cubic potassium sulfide (K2S) in Fm-3m, under 2 GPa by PBE+D3 => mean atomic volume 30.9 Å3/atom [experiment: K2S (Fm-3m) at ambient pressure: volume = 33.65 Å³/atom (diffraction)]